Computed values

formula, symmetry, system, method, result, expt.
cubic CCo₃Zn₂, "P4₃32, No. 212", -, DFT-PBE, lattice constant a 6.296 Å, -
orthorhombic BNiO₄Sr, "Ccc2, No. 37", -, PBE+U, lattice constant a 8.918 Å; lattice constant b 15.98 Å; lattice constant c 5.938 Å, -
trigonal ordered W₀.₅Mo₀.₅SSe, "P3m1, No. 156", -, PBE+D3(BJ), lattice constant a 3.213 Å; lattice constant c 12.41 Å; density 7.510 g/cm³; mean distance to the nearest neighbour 2.448 Å; shortest distance from Mo to its first shell of neighbours 2.404 Å; longest distance from Mo to its first shell of neighbours 2.524 Å, -
Ta3AlC2, P63/mmc, +2% biaxial strain in the (0001) plane, DFT-PBE, lattice constant a 3.163 Å; lattice constant c 18.99 Å; density 11.99 g/cm³; mean distance to the nearest neighbour 2.322 Å; shortest distance from Ta to its first shell of neighbours 2.206 Å; longest distance from Ta to its first shell of neighbours 2.244 Å, "unstrained Ta3AlC2 (MAX phase, P63/mmc): a = 3.09, c = 19.15 Å; unstrained Ta3AlC2 (P63/mmc): density = 12.2 g/cm³ (theoretical density from lattice parameters)"
trigonal HfN₃TiZr, "P3m1, No. 156", -, DFT-PBEsol, lattice constant a 3.136 Å; lattice constant c 7.639 Å; density 9.177 g/cm³; mean distance to the nearest neighbour 2.191 Å; shortest distance from Ti to its first shell of neighbours 2.140 Å; longest distance from Ti to its first shell of neighbours 2.183 Å, -
monoclinic Ag₂AsFO₃, "C2/c, No. 15", -1.5% strain applied along the [100] axis, DFT-PBEsol, lattice constant a 9.620 Å; lattice constant b 5.404 Å; lattice constant c 15.19 Å; density 6.045 g/cm³; mean distance to the nearest neighbour 1.882 Å; shortest distance from Ag to its first shell of neighbours 2.277 Å, -
Sr2HgB2O6, R-3m, -, DFT-r2SCAN, lattice constant a 5.266 Å; lattice constant c 18.07 Å; density 5.663 g/cm³; mean distance to the nearest neighbour 1.709 Å; shortest distance from B to its first shell of neighbours 1.383 Å; longest distance from B to its first shell of neighbours 1.383 Å, -
trigonal GeMg₂O₄, "P3̄m1, No. 164", -1% equibiaxial strain in (0001), DFT-PBE, lattice constant a 6.005 Å; lattice constant c 5.011 Å; density 3.931 g/cm³; mean distance to the nearest neighbour 1.866 Å; shortest distance from Mg to its first shell of neighbours 2.033 Å; longest distance from Mg to its first shell of neighbours 2.210 Å, "unstrained GeMg2O4 (olivine, Pnma): density = 4.029 g/cm³ (single crystal, 298 K)"
trigonal Se₄TaW, "P3̄m1, No. 164", -0.8% strain applied along the [11̄00] axis, PBE+D3(BJ), lattice constant a 3.335 Å; lattice constant c 25.44 Å; density 9.180 g/cm³; mean distance to the nearest neighbour 2.559 Å; shortest distance from W to its first shell of neighbours 2.543 Å; longest distance from W to its first shell of neighbours 2.550 Å, "unstrained W0.50Ta0.50Se2 (alloy, CdCl2 type, R-3m): density = 8.999 g/cm³ (powder, X-ray density)"
TbGd4Ag2Sb, I4/mcm, -, PBE+U, lattice constant a 8.191 Å; lattice constant c 13.27 Å, -
orthorhombic BaK₂Si₄, "Ima2, No. 46", -, DFT-PBE, lattice constant a 10.03 Å; lattice constant b 19.20 Å; lattice constant c 8.975 Å; density 2.520 g/cm³; mean distance to the nearest neighbour 2.805 Å; shortest distance from Si to its first shell of neighbours 2.405 Å, -
GaS, R3m, +3.6% uniaxial strain along [0001], PBE+D3(BJ), lattice constant a 3.581 Å; lattice constant c 23.85 Å; density 3.828 g/cm³; mean distance to the nearest neighbour 2.342 Å; shortest distance from S to its first shell of neighbours 2.342 Å; longest distance from S to its first shell of neighbours 2.342 Å, "unstrained GaS (3-layer polytype, R3m): a = 3.601, c = 23.38 Å (powder, X-ray diffraction); unstrained GaS (hexagonal (lamellar), P63/mmc): density = 3.86 g/cm³"
CoPd, P-6m2, -, DFT-PBEsol, lattice constant a 2.659 Å; lattice constant c 4.190 Å; density 10.70 g/cm³; mean distance to the nearest neighbour 2.597 Å; shortest distance from Pd to another atom 2.597 Å, -
tetragonal Hf₂InKO₆, "I4̄2m, No. 121", external pressure of 4 GPa, DFT-PBE, lattice constant a 5.602 Å; lattice constant c 8.199 Å; density 7.833 g/cm³; mean distance to the nearest neighbour 2.154 Å; mean distance from the Hf site to its 6 nearest neighbours 2.080 Å, -
rhombohedral Co₃RuSi₈, "R3̄m, No. 166", external pressure of 4 GPa, DFT-r2SCAN, lattice constant a 3.730 Å; lattice constant c 38.29 Å; density 5.426 g/cm³; mean distance to the nearest neighbour 2.276 Å; shortest distance from Si to its first shell of neighbours 2.220 Å; longest distance from Si to its first shell of neighbours 2.672 Å, -
rhombohedral C₅NbTa₂W₂, "R3̄m, No. 166", external pressure of 10 GPa, DFT-PBEsol, lattice constant a 3.084 Å; lattice constant c 37.83 Å; density 14.11 g/cm³; mean distance to the nearest neighbour 2.170 Å; shortest distance from Nb to its first shell of neighbours 2.206 Å; longest distance from Nb to its first shell of neighbours 2.206 Å, -
monoclinic CoNi₃Si₄, "Pm, No. 6", +1% equibiaxial strain in (100), DFT-PBEsol, lattice constant a 5.086 Å; lattice constant b 3.272 Å; lattice constant c 5.682 Å; density 6.101 g/cm³; mean distance to the nearest neighbour 2.260 Å; shortest distance from Ni to its first shell of neighbours 2.253 Å, -
tetragonal As₂Co₂Sr, "I4/mmm, No. 139", -, DFT-PBEsol, lattice constant a 3.910 Å; lattice constant c 11.48 Å; density 6.723 g/cm³; mean distance to the nearest neighbour 2.488 Å, "a = 3.947, c = 11.773 Å (ThCr2Si2-type body-centred tetragonal, diffraction)"
trigonal ordered W₀.₂₅Mo₀.₇₅Se₁.₂₅Te₀.₇₅, "P3m1, No. 156", -, rev-vdW-DF2, lattice constant a 3.389 Å; lattice constant c 26.80 Å; density 7.783 g/cm³; mean distance to the nearest neighbour 2.595 Å; shortest distance from Mo to its first shell of neighbours 2.548 Å; longest distance from Mo to its first shell of neighbours 2.718 Å, -
ferberite (FeO₄W), -, -1% strain applied along the [001] axis, DFT-PBEsol, lattice constant a 4.663 Å; lattice constant b 5.676 Å; lattice constant c 4.880 Å; density 7.809 g/cm³; mean distance to the nearest neighbour 1.894 Å; shortest distance from W to its first shell of neighbours 1.824 Å, "FeO4W (P2/c): a = 4.742, b = 5.716, c = 4.971 Å (single crystal, 300 K, single-crystal XRD, on the paper's own axes); unstrained FeO4W (ferberite, P2/c): density = 7.5 g/cm³ (natural mineral)"
monoclinic ordered AlAs₀.₅Sb₀.₅, "Cm, No. 8", +1.6% equibiaxial strain in (100), DFT-PBEsol, lattice constant a 21.65 Å; lattice constant b 4.259 Å; lattice constant c 7.369 Å; density 3.907 g/cm³; mean distance to the nearest neighbour 2.540 Å; shortest distance from Sb to its first shell of neighbours 2.625 Å, -
cubic BaO₃Ta, "Pm3̄m, No. 221", -, DFT-PBEsol, lattice constant a 4.080 Å; density 8.952 g/cm³; mean distance to the nearest neighbour 2.209 Å, -
Cs2AgInCl6 double perovskite, Fm-3m, -, DFT-PBEsol, lattice constant a 10.38 Å; density 4.160 g/cm³; mean distance to the nearest neighbour 2.773 Å; shortest distance from Cs to its first shell of neighbours 3.672 Å; longest distance from Cs to its first shell of neighbours 3.672 Å, "a = 10.469 Å (213 K, diffraction)"
rhombohedral Bi₂CaPd₄Zr, "R3̄m, No. 166", external pressure of 4 GPa, DFT-PBEsol, lattice constant a 4.723 Å; lattice constant c 23.48 Å; density 10.71 g/cm³; mean distance to the nearest neighbour 2.775 Å; shortest distance from Zr to its first shell of neighbours 2.669 Å; longest distance from Zr to its first shell of neighbours 2.829 Å, -
Hg2SSe, P3m1, -2.4% biaxial strain in the (0001) plane, DFT-PBE, lattice constant a 4.224 Å; lattice constant c 21.68 Å; density 7.619 g/cm³; mean distance to the nearest neighbour 2.607 Å; shortest distance from Hg to its first shell of neighbours 2.562 Å; longest distance from Hg to its first shell of neighbours 2.693 Å, -
Mg2ZnO3, P-3m1, +2.4% biaxial strain in the (0001) plane, DFT (LDA), lattice constant a 3.034 Å; lattice constant c 7.125 Å; density 4.736 g/cm³; mean distance to the nearest neighbour 2.108 Å; shortest distance from Mg to its first shell of neighbours 2.100 Å; longest distance from Mg to its first shell of neighbours 2.117 Å, -
Cs3YBr6, Fm-3m, at 6 GPa, DFT-r2SCAN, lattice constant a 11.39 Å; density 4.343 g/cm³; mean distance to the nearest neighbour 2.970 Å; shortest distance from Cs to its first shell of neighbours 3.040 Å; longest distance from Cs to its first shell of neighbours 4.033 Å; change in volume -20.86 %, -
trigonal AsIn₃Sb₂, "P3m1, No. 156", -, DFT-PBEsol, lattice constant a 4.511 Å; lattice constant c 11.05 Å; density 5.649 g/cm³; mean distance to the nearest neighbour 2.728 Å, -
ZrSi3O8, P2/m, -, DFT-PBE, lattice constant a 4.380 Å; lattice constant b 2.831 Å; lattice constant c 8.935 Å; density 4.549 g/cm³; mean distance to the nearest neighbour 1.835 Å; β of the conventional cell 90.20 °, -
rhombohedral Co₃GeIrSi₃, "R3, No. 146", external pressure of 2.5 GPa, DFT-PBEsol, lattice constant a 6.355 Å; lattice constant c 7.893 Å; density 9.491 g/cm³; mean distance to the nearest neighbour 2.340 Å; shortest distance from Co to its first shell of neighbours 2.328 Å; longest distance from Co to its first shell of neighbours 2.809 Å, -
orthorhombic S₄SnV, "Cmmm, No. 65", external pressure of 1 GPa, DFT-PBEsol, lattice constant a 8.001 Å; lattice constant b 8.026 Å; lattice constant c 3.726 Å; density 4.136 g/cm³; mean distance to the nearest neighbour 2.365 Å; shortest distance from V to its first shell of neighbours 2.327 Å, -
trigonal Ag₆Fe₂Na₈O₉, "P3̄, No. 147", -, PBE+U, lattice constant a 6.582 Å; lattice constant c 10.10 Å, -